Within revPBE, B1 HfN (biaxially strained by +0.75% in the (001) plane) is found to have a theoretical energy gap of 0.00 eV. Measurements on unstrained HfN (Fm-3m) find a band gap of 0 eV (a metal, no gap).